Simulation summary

Crystal  Symmetry  System  Functional  Remark  Result  expt.
W5CoRu5Pt  Imm2  using the Nb5CoRu5Pt cell parameters  DFT (PBEsol)  -  magnetic moment 0.1 μB/atom  -
Cu2PbS2Te  Imm2  -  DFT (PBEsol)  doubtful  b-axis length 13.44 Å; c lattice constant 5.236 Å  -
C12H4Cl4S4  P2_1/c  2 GPa  r²SCAN+D3(BJ)  -  cell volume per atom 13 Å^3/atom  C12H4Cl4S4 (P21/c) at ambient pressure: volume 14.94 Å³/atom (123 K, diffraction)
LaMgBi2  I4/mmm  -  SevenNet-0 (machine-learned potential)  -  shear modulus (VRH average) 16.24 GPa; aggregate Young's modulus Y (VRH) 42.96 GPa; stiffness matrix element C11 73.44 GPa; stiffness matrix element C12 39.98 GPa; stiffness matrix element C13 26.57 GPa; stiffness matrix element C33 46.84 GPa  -
Pb2SnSeTe2  Immm  -  DFT (PBEsol)  doubtful: the gap is so narrow that the bands may be crossed or inverted  computed energy gap 0.1 eV  -
Rb2AgBiBr6  Fm-3m  -  PET-OMat-S (machine-learned potential)  -  cell volume per atom 37 Å^3/atom  -
CuCd2GaTe4  Pmn2_1  -  DFT (r2SCAN)  doubtful  imaginary part of the refractive index at 589 nm 0.621  -
lead nickelate  Pm-3m  -  MACE-MPA-0 (machine-learned potential)  -  longitudinal sound speed in the polycrystalline material 4.929 km s⁻¹; vt (polycrystal) 2.649 km s⁻¹; elastic Debye temperature θD 386.3 K  -
NiAu2In3  P3m1  -  v2-sregTM  -  DOS near EF (about ±0.2 eV) 0.383 states/eV per atom  -
NbWAl6  C2/m  -  rev-vdW-DF2  doubtful: it includes the strain energy of another functional's geometry  E_f -0.3 eV/atom  -
CaTiSeO6  P-31m  -  MGGAC  -  DOS near EF (about ±0.4 eV) 0.410 states/eV per atom; DOS spin polarization near EF -52.27 %; maximum local spin moment 0.170 Bohr magnetons  -
CrSi  P213  -  DFT (r2SCAN)  -  E_f -0.1 eV/atom  formation enthalpy -53.3 kJ/mol (298 K, Knudsen effusion mass spectrometry)